| compound | space group | system | experimental value | theory | remark | result |
|---|---|---|---|---|---|---|
| TiNbCN | I41md | (110)-oriented surface, film 4.6 angstroms in thickness | - | GGA-PBEsol | - | work function 3.8 eV |
| AgBi2O3F | P21/m | (010)-oriented surface, film 7.1 angstroms in thickness | - | HSE | - | EA 2.4 eV |
| Ga4NPAs2 | P-4m2 | neutral N interstitial, 32-atom cell | - | HISS | - | computed widest DOS gap near the Fermi level EF 1.492 eV; computed energy separation between the highest filled and lowest empty states 1.492 eV; M_tot per cell 1 μ_B; maximum site-projected spin moment 0.244 μ_B |
| Ba2SrWO6 | C2/m | (010)-oriented surface, film 12.0 angstroms in thickness | - | r²SCAN | - | IP 5.0 eV |
| Ta3W2Mo2 | P-1 | (100)-oriented surface, film 8.1 angstroms in thickness | - | TM | - | density of states within about 0.2 eV of the Fermi energy 0.811 states/eV per atom |
| Zn4STeSe2 | Pm | - | - | LC-ωPBE | - | computed energy band gap 6.6 eV |
| TiVMoCo | P4mm | - | - | MACE-MPA-0 (machine-learned potential) | - | minimum optical phonon frequency ω_min at the Γ point (imaginary modes negative) 120.6 cm-1 |
| Hg4TeSO8 | P2 | sheet, 1 layer | - | HSE06@PBE | - | computed energy band gap 3.7 eV |
| NpAs | Fm-3m | (001) surface, 8.6 Å film | - | PBEsol+SOC | - | density of states within about 0.2 eV of the Fermi energy 3.046 states/eV per atom; maximum site-projected spin moment 3.246 μ_B; magnitude of the largest atomic orbital magnetic moment 3.872 μ_B |
| NbPt2 | I4/mmm | - | - | rVV10 | - | density of states within about 0.2 eV of the Fermi energy 0.496 states/eV per atom; mean magnitude of the group velocity on the Fermi surface 4.528 10⁵ m/s |
| Ca2Pd9Bi | P4/mmm | neutral Pd vacancy (site 2 of 4), 24-atom supercell, referenced to the pure elements | - | r²SCAN | - | E_f 0.9 eV |
| HfRhCuZn | F-43m | (110)-oriented surface, film 10.9 angstroms in thickness | - | r²SCAN | - | surface energy σ 1.7 J/m^2 |
| CdHg3Se4 | I-42m | Ga substituting for Cd, 1 in 4 | - | GGA-PBEsol | - | substitution energy E_sub 0.2 eV |
| half-Heusler ZrNiGe | F-43m | (110) surface, 8.2 Å film | - | HSEsol+SOC | doubtful: it includes the strain energy of another functional's geometry | surface energy σ 2.5 J/m^2 |
| Hf4CN3 | P-3m1 | - | - | GGA-PBEsol | - | density of states within about 0.2 eV of the Fermi energy 0.242 states/eV per atom; G_VRH 168.2 GPa; Hill Young's modulus EH 416.6 GPa; elastic stiffness c11 527.0 GPa; elastic stiffness c12 155.4 GPa; elastic stiffness c13 111.5 GPa |
| Ta3MoN4 | P2/m | (110)-oriented surface, film 5.0 angstroms in thickness | - | HSE | - | computed energy band gap 0.0 eV |
| ZrSnS2Se2 | C2/m | - | - | DFT-LDA | - | volume per atom 23 Å3/atom |
| TaB2 (tantalum diboride) | P-3m1 | Rh incorporated on the Ta sublattice, 1 in every 18 substituted | - | GGA-PBEsol | - | density of states within about 0.4 eV of the Fermi energy 0.269 states/eV per atom |
| La4Sb3Bi | I4/mmm | Si substituting for Sb (site 2 of 2), 1 in 12 | - | r²SCAN | - | density of states within about 0.4 eV of the Fermi energy 0.320 states/eV per atom |
| Na2S2O7 (disodium disulfate) | P-1 | neutral O vacancy (site 2 of 7), 44 atoms per supercell | - | HSE | - | computed widest DOS gap near the Fermi level EF 6.598 eV; computed energy separation between the highest filled and lowest empty states 6.598 eV |
| Si2N2O (disilicon dinitride oxide) | Cmc21 | Cd incorporated on the Si sublattice, 1 in every 16 substituted | - | r2SCAN+rVV10 | - | M_tot per cell 2 μ_B; maximum site-projected spin moment 0.503 μ_B |
| Ti2RhC | R-3m | B incorporated on the C sublattice, 1 in every 7 substituted | - | r²SCAN | - | cell parameter a 3.005 angstrom; unit-cell edge length c 19.60 angstrom; average distance from the dopant site to its 6 nearest neighbors 2.159 angstrom; atomic volume change ΔΩ/Ω0 0.831 % |
| Cu2GeO3 | Cc | (010)-oriented surface, film 15.9 angstroms in thickness | - | r2SCAN+D3(BJ) | doubtful: the cells may differ in a second way, such as a distortion that only some of them made, so their differences needn't come from the stated change | EA 5.4 eV |
| ReCl2Br2 | Immm | neutral Cl-on-Br antisite defect (site 1 of 2), 30 atoms per supercell | - | r2SCAN+D3(BJ) | - | M_tot per cell 0.000 μ_B; maximum site-projected spin moment 1.210 μ_B |
| Si8Ge5Sn3 | Cm | Co substituting for Si (site 7 of 8), 1 in 16 | - | r²SCAN | - | density of states within about 0.4 eV of the Fermi energy 0.134 states/eV per atom |
| CdHg4Te5 | Imm2 | (100) surface, 4.6 Å film | bulk CdHg4Te5 (alloy, F-43m): band gap 0.15 eV (295 K, standard empirical value) | GGA-PBEsol | - | computed energy band gap 1.4 eV |
| W4Mn | I4/m | - | - | SevenNet-0 (machine-learned potential) | - | minimum optical phonon frequency ω_min at the Γ point (imaginary modes negative) 105.0 cm-1 |
| HfZr3S8 | R-3m | sheet, 1 layer | - | r2SCAN+D3(BJ) | - | formation energy per atom -1.8 eV atom⁻¹ |
| Sn3Se4 | C2/m | - | - | DFT-LDA | - | density of states within about 0.2 eV of the Fermi energy 0.407 states/eV per atom |
| Ta2Re4W | C2/m | - | - | HSE | - | computed energy band gap 0.0 eV |
| TeAsCl | P63mc | - | - | r2SCAN+D3(BJ) | - | hole eff. mass (directional harmonic avg.) 0.748 m_e |
| Ni2ZnSn4 | C2/m | - | - | HSE | - | volume per atom 19 Å3/atom |